PET-OMAD-S (machine-learned potential) run on Mg2CuPAs [P3m1] (remark: without LO-TO splitting) finished: top zone-centre optical mode = 368 1/cm
PET-OMAD-S (machine-learned potential) run on Ba2GaPO6 [Pmm2] (remark: without LO-TO splitting) finished: top zone-centre optical mode = 943 1/cm
PBEsol run on zincblende InAs, under uniaxial strain of +1% in the [111] direction (remark: without LO-TO splitting) finished: top zone-centre optical mode = 208 1/cm; vs observed: unstrained InAs (F-43m): highest zone-centre phonon = 217 cm⁻¹ (at room temperature, by Raman scattering)
optB88-vdW run on La2Cl3I3 [Amm2] (remark: without LO-TO splitting) finished: top zone-centre optical mode = 213 1/cm
rigid-ion Morse (force field) run on Sr2ZrTiO6 (strontium zirconium titanium oxide) [Amm2] (remark: doubtful; without LO-TO splitting) finished: top zone-centre optical mode = 963 1/cm
PET-OMat-S (machine-learned potential) run on Ge6S3Se2Te [P2/m] (remark: without LO-TO splitting) finished: top zone-centre optical mode = 218 1/cm
r2SCAN+rVV10 run on ScPb2SbO6 [P4/mmm] (remark: without LO-TO splitting) finished: top zone-centre optical mode = 802 1/cm
PET-OMat-S (machine-learned potential) run on tetragonal HfO2, under uniaxial strain of -2% in the [001] direction (remark: without LO-TO splitting) finished: top zone-centre optical mode = 659 1/cm; vs observed: unstrained HfO2 (monoclinic, P21/c): highest zone-centre phonon = 774 cm⁻¹ (highest Raman-active mode, Raman spectroscopy)
PET-OMat-S+D3(BJ) (machine-learned potential) run on WMo3S5Se3 [Pm] (remark: without LO-TO splitting) finished: top zone-centre optical mode = 445 1/cm
CHGNet 0.3.0 (machine-learned potential) run on Sn3WO8 [P2] (remark: without LO-TO splitting) finished: top zone-centre optical mode = 487 1/cm
PBE run on BiNiO3 (bismuth nickel oxide) [R3c] (remark: without LO-TO splitting) finished: top zone-centre optical mode = 472 1/cm
CHGNet 0.3.0 (machine-learned potential) run on Ca2MnNbO6 (calcium manganese niobium oxide) [P4/mmm] (remark: without LO-TO splitting) finished: top zone-centre optical mode = 621 1/cm
PET-OMAD-S (machine-learned potential) run on NbAs (niobium arsenide) [I4_1md], using the NbP cell parameters (remark: without LO-TO splitting) finished: top zone-centre optical mode = 338 1/cm; vs observed: unstrained NbAs (body-centred tetragonal, non-centrosymmetric (C4v), I41md): highest zone-centre phonon = 275 cm⁻¹ (single crystal, 300 K, Raman spectroscopy)
PBEsol run on Li3OBr [Pm-3m], using the Li3OCl cell parameters (remark: without LO-TO splitting) finished: top zone-centre optical mode = 556 1/cm
PET-MAD-S 1.6 (machine-learned potential) run on B1 TaC, ε = +3% along [001], all other strain components zero (remark: without LO-TO splitting) finished: top zone-centre optical mode = 514 1/cm
LDA run on rocksalt PbSe [Fm-3m] (remark: without LO-TO splitting) finished: top zone-centre optical mode = 41 1/cm; vs observed: zone-centre TO phonon = 5.4 meV (far-infrared reflection)
PBE run on MgZnSe2 (magnesium zinc selenide) [P-4m2], +0.5% biaxial strain parallel to (100) (remark: without LO-TO splitting) finished: top zone-centre optical mode = 292 1/cm
MACE-MPA-0 (machine-learned potential) run on Cd4Zn2SSe5 [P3m1] (remark: without LO-TO splitting) finished: top zone-centre optical mode = 263 1/cm
MACE-MPA-0 (machine-learned potential) run on Y-Ga compound YGa2 [P6/mmm], under uniaxial strain of +1.5% in the [0001] direction (remark: without LO-TO splitting) finished: top zone-centre optical mode = 259 1/cm
SevenNet-l3i5 (machine-learned potential) run on InAl5N2As4 [Pmm2] (remark: doubtful: it relaxed to a cell whose proportions differ from the given one's by over 8%; without LO-TO splitting) finished: top zone-centre optical mode = 481 1/cm
PBE run on In-Al compound InAl2 [I4/mmm] (remark: without LO-TO splitting) finished: top zone-centre optical mode = 252 1/cm
SevenNet-l3i5+D3(BJ) (machine-learned potential) run on WSSe [R3m], (0001) plane strained biaxially by +1.5%, remaining dimensions unchanged (remark: without LO-TO splitting) finished: top zone-centre optical mode = 397 1/cm; vs observed: WSSe (P3m1): highest zone-centre phonon = 422 cm⁻¹ (film, 1 layer, 10 K, Raman)
PBEsol run on K2ScCuI6 [Fm-3m] (remark: without LO-TO splitting) finished: top zone-centre optical mode = 194 1/cm
optB88-vdW run on WMoSe4 (tungsten molybdenum selenide) [P-6m2], +2.25% biaxial strain parallel to (0001) (remark: without LO-TO splitting) finished: top zone-centre optical mode = 329 1/cm